DFT results

DFT (PBEsol) predicts that Tl2PtCl6 [Fm-3m] (remark: without LO-TO splitting) has a highest-frequency Γ mode without LO–TO splitting of 347 cm-1.
rMS-RPBEl predicts that Cd2 Ti1 [P6/mmm] has a density of states within about 0.2 eV of the Fermi energy of 1.006 states/eV per atom, an average v_F of 2.598 10⁵ m/s, a spin polarisation near the Fermi level of 49.51 % and a maximum atom-resolved spin moment of 1.070 μB.
GAM predicts that As4 Mg2 Sr3 [C2/m] has a maximum zone-centre phonon frequency ω_max of the modelled cell of 255.7 cm-1.
r2SCAN meta-GGA gives B19 MoPt a first-shell Mo bond distance (max.) of 2.832 Å.
PET-OMat-S (machine-learned potential) predicts that Zn2PN3 [Cmc21] has a mean atomic volume of 10.8 Å^3/atom.
DFT (PBEsol) gives Pd4AgAu3 [R-3m] a heat of formation of -0.07 eV per atom.
r2SCAN meta-GGA gives omega-niobium (+3% strain along [1-100], no Poisson relaxation) a calculated band gap of 0.00 eV. When unstrained Nb (Im-3m) is measured, the band gap is 0 eV (a metal, no gap).
HSE06 hybrid DFT predicts that O4 Pt1 Sr2 [Cmmm] has a heat of formation of -1.90 eV per atom.
r2SCAN+D3(BJ) gives Ca1 Cu1 P1 [P63/mmc] a calculated band gap of 0.00 eV. When Ca1 Cu1 P1 (hexagonal, planar Cu-P sheets, P63/mmc) is measured, the optical gap is 2.5 eV (film, optical transmission and reflection).
HSE06 hybrid DFT predicts that Ge1 Pb2 Te3 [P-3m1] has a K_0 of 45 GPa.
OFR2 predicts that Ga2AlN2As [P3m1] has a mean atomic volume of 14.3 Å^3/atom.
RPA@r2SCAN gives Co2 Nb1 V1 [P4/mmm] an E_mix (ref. CoV and CoNb, both P4/mmm) of 17.72 meV/atom.
MACE-MPA-0 (machine-learned potential) gives ScAuGe [P63mc] (+0.5% uniaxial strain along [11-20]) a mean atomic volume of 18.9 Å^3/atom. In the lab, unstrained ScAuGe (P63mc) shows a volume of 18.34 Å³/atom (diffraction).
DFT-LDA gives Pd1 Pt1 Sc1 Zn1 [I-4m2] a calculated band gap of 0.00 eV.
PET-MAD-S 1.6 (machine-learned potential) gives Ca2 Na1 P2 Rb1 [P4mm] a heat of formation of -0.91 eV per atom.
r2SCAN meta-GGA gives Al2 N3 Sc1 [P3m1] (under 12 GPa) a ΔV/V of -5.734 %.
r2SCAN meta-GGA gives Ag1 Cu1 [P6/mmm] a mean atomic volume of 16.5 Å^3/atom.
WC gives PbSeS [Pmn21] a maximum zone-centre phonon frequency ω_max of the modelled cell of 363.1 cm-1.
r2SCAN meta-GGA predicts that Cu1 P1 S1 [Pnma] has a min. optical phonon freq. at Γ (imag. as negative) of 57.44 cm-1, a direction-averaged lattice contribution to the thermal conductivity at 300 K of 9.934 W m-1 K-1 and a κ_l,avg (300 K, no isotope scattering) of 10.01 W m-1 K-1.
HSE06 hybrid DFT gives Br1 Co1 O6 Sr1 [P312] (cell parameters taken from SrCoO6I) a calculated band gap of 3.13 eV.
DFT (PBEsol) gives BaSrLaHfO6 [Cm] a calculated band gap of 0.00 eV.
r2SCAN+SOC predicts that Al4N2PSb [Cm] (remark: doubtful: it includes the strain energy of another functional's geometry) has a heat of formation of -0.49 eV per atom.
HSE03 predicts that MgMnCo2 [P4/mmm] (-0.75% biaxial strain in the (001) plane) (remark: doubtful: it relaxed to a cell whose proportions differ from the given one's by over 8%) has a calculated band gap of 0.00 eV.
r2SCAN meta-GGA predicts that Ag2 Br6 Ru1 [Fm-3m] (remark: not the ground state) has a min. optical phonon freq. at Γ (imag. as negative) of -136.6 cm-1.
DFT-LDA predicts that Mg2NiAl3 [P63/mmc] (remark: doubtful: it includes the strain energy of another functional's geometry) has a heat of formation of -0.25 eV per atom.
DFT (PBEsol) predicts that Au1 Cu1 In2 Te4 [I-4] (remark: without LO-TO splitting) has a highest-frequency Γ mode without LO–TO splitting of 174 cm-1.
r2SCAN+rVV10 gives Cu2 Ni2 Pd1 Sc1 [Imm2] a heat of formation of -0.37 eV per atom.
HSE06 hybrid DFT predicts that HfFeIrTl [F-43m] has a polycrystalline longitudinal sound velocity of 4.538 km s⁻¹, an isotropic aggregate V_S of 2.523 km s⁻¹ and an elastic Debye temperature θ_D of 329.4 K.
HSE06 hybrid DFT gives Ba1 K1 O6 Ti2 [Fm-3m] a mean atomic volume of 12.3 Å^3/atom.
r2SCAN+rVV10 predicts that Ag1 Ba4 Li3 P4 [Imm2] has a mean atomic volume of 25.4 Å^3/atom.
PET-OMat-S (machine-learned potential) predicts that Ba1 Cu2 Ge2 Sc1 [P-3m1] has a K_0 of 66 GPa.
HSE06 hybrid DFT predicts that Co2 P2 Sr1 [P3221] has a mean atomic volume of 15.8 Å^3/atom. In the lab, Co2 P2 Sr1 (I4/mmm) shows a volume of 16.71 Å³/atom (diffraction).